Calculated properties

crystal & symmetry & system & functional & remark & result & measured \\
\hline
rhombohedral FeCo₆ & R3̄m & - & r²SCAN & - & Wulff-averaged surface energy 2.57 J/m^2; degree of flatness of the equilibrium particle shape 1; Wulff shape elongation 1; degree of sphericity of the equilibrium crystal habit 0.96; E_f of a 5 nm nanoparticle 0.170 eV/atom & - \\
monoclinic Na₂ZnO₂ & P2₁/c & - & r²SCAN & - & mass density 3.68 g/cc; ΔE vs. competing phases -4 meV per atom; cohesive energy (E_coh) 3.40 eV/atom & - \\
monoclinic Y₂RhGa & P2₁/m & - & r²SCAN+rVV10 & - & Wulff shape elongation 1.09; degree of flatness of the equilibrium particle shape 1.06; relative area of the most exposed facet family in the Wulff construction 20 %; Wulff-averaged surface energy 1.312 J/m^2; E_f of a 5 nm nanoparticle -0.536 eV/atom; degree of sphericity of the equilibrium crystal habit 0.94 & - \\
Na2SrAl4Si4O16 & Iba2 & - & r²SCAN & - & computed energy gap 5.5 eV & - \\
tetragonal Pb₉TiO₁₁ & P4 & - & r²SCAN+rVV10 & - & volume 18 Å3/atom & - \\
tetragonal CaGeN₂ & I4̄2d & - & HSE06 & - & computed energy gap 4.1 eV & - \\
tetragonal BaCa₃Ti₄O₁₂ & P4/mmm & - & r²SCAN & - & net magnetic moment μ 0.0 Bohr magnetons per atom & - \\
Ag2CuFeO4 & P2/m & - & r²SCAN+U & - & E_form -0.8 eV/atom & - \\
monoclinic ScTiN₂ & C2/m & - & r²SCAN & - & net magnetic moment μ 0.0 Bohr magnetons per atom & - \\
cubic ruthenium ditelluride & - & - & HSE06 & - & computed energy gap 0.7 eV & band gap 0.39 eV (single crystal, optical absorption) \\
monoclinic Bi₇Ta₃O₁₈(1 0 0) surface & C2/m & - & r²SCAN & - & surface energy γ 0.8 J/m^2 & - \\
hexagonal BaPt₃In₂(112̄1) surface & P6/mmm & - & r²SCAN & - & vacuum work function 3.8 eV & - \\
monoclinic Sc(TeO₃)F(1 0 0) surface & P2₁/m & - & r²SCAN & - & surface energy γ 0.5 J/m^2 & - \\
TbTiSi & P4/nmm & - & PBEsol & - & shear modulus μ 41 GPa; elastic modulus 107 GPa & - \\
tetragonal ordered Mg₀.₅Zn₀.₅Te & P4̄m2 & Pb substitutional on Te & r²SCAN+rVV10, against HSE06's band edges & - & EC − ED 1.73 eV; acceptor transition level relative to the valence band maximum 1.51 eV; trap depth of the deepest defect level, relative to the nearest band edge 1.03 eV & - \\
monoclinic CdSnBr₄(2 0 1) surface & C2/m & - & r²SCAN+rVV10 & - & surface energy γ 0.1 J/m^2 & - \\
monoclinic iron(III) vanadate & Cc & - & r²SCAN & - & E_form -2.1 eV/atom & FeVO4 (P-1): formation enthalpy -277.72 kcal/mol (298 K) \\
rhombohedral NaBiSe₂ & R3̄m & - & r²SCAN+rVV10 & - & mass density 6.13 g/cc; ΔE vs. competing phases -77 meV per atom; cohesive energy (E_coh) 3.13 eV/atom & NaBiSe2 (NaCl type, disordered cations, Fm-3m): density 6.4 g/cm³ (powder, pycnometer) \\
HoTaN2 & Pnma & - & r²SCAN & +1.06 eV and +0.46 eV on other faces & E_ads(H) − E_ads(N) (r2SCAN) 0.625 eV & - \\
hexagonal Zr₅Pb₃(101̄0) surface & P6₃/mcm & - & r²SCAN+rVV10 & - & vacuum work function 4.3 eV & - \\
tetragonal ThFeAsN & P4/nmm & interstitial Be & r²SCAN & may include the filling of a band & Be binding energy (one added atom) -1.62 eV & - \\
tetragonal ordered Mg₀.₂Cd₀.₈O & I4̄ & - & r²SCAN & - & computed energy gap 0.7 eV & - \\
chalcopyrite ZnSnAs2 & I-42d & - & r²SCANh & - & volume 25 Å3/atom & volume 25.04 Å³/atom (diffraction) \\
monoclinic ScZr₂Te₄ & C2/m & - & r²SCAN+rVV10 & - & Wulff shape elongation 1.03; degree of flatness of the equilibrium particle shape 1.595; relative area of the most exposed facet family in the Wulff construction 40 %; Wulff-averaged surface energy 0.62 J/m^2; E_f of a 5 nm nanoparticle -1.054 eV/atom; degree of sphericity of the equilibrium crystal habit 0.86 & - \\
tetragonal magnesium germanium diarsenide & I4̄2d & - & r²SCAN & - & r2SCAN-calculated ε_inf 10.01 & - \\
orthorhombic BaZnOSe & Cmcm & - & r²SCAN & - & net magnetic moment μ 0.0 Bohr magnetons per atom & - \\
orthorhombic ZrTiN & Pmmn & - & the RPA on formation and cohesion (on r²SCAN's orbitals) & from hcp Zr and hcp Ti & energy of formation from the elements within the RPA -1.23 eV/atom & - \\
orthorhombic Ca₂Rh₃Ge₅ & Ibam & - & r²SCAN & - & net magnetic moment μ 0.0 Bohr magnetons per atom & - \\
rhombohedral bismuth(III) telluride & R3̄m & - & r²SCAN+rVV10 & - & computed lowest direct bandgap 0.70 eV & smallest direct gap 0.18 eV \\
orthorhombic Ag₂CdGeS₄ & Pna2₁ & - & r²SCAN+rVV10 & - & shear modulus μ 14 GPa; elastic modulus 40 GPa & - \\
CuInSnS₄ thiospinel & Imma & - & HSE06 & - & computed lowest direct bandgap 1.53 eV & CuInSnS4 (I-4): band gap 1.4 eV (nanostructure, UV-vis absorption) \\
monoclinic ordered Zr₀.₅Ti₀.₅Se₂(0 0 1) surface & P2/m & - & r²SCAN+rVV10 & - & surface energy γ 0.2 J/m^2 & - \\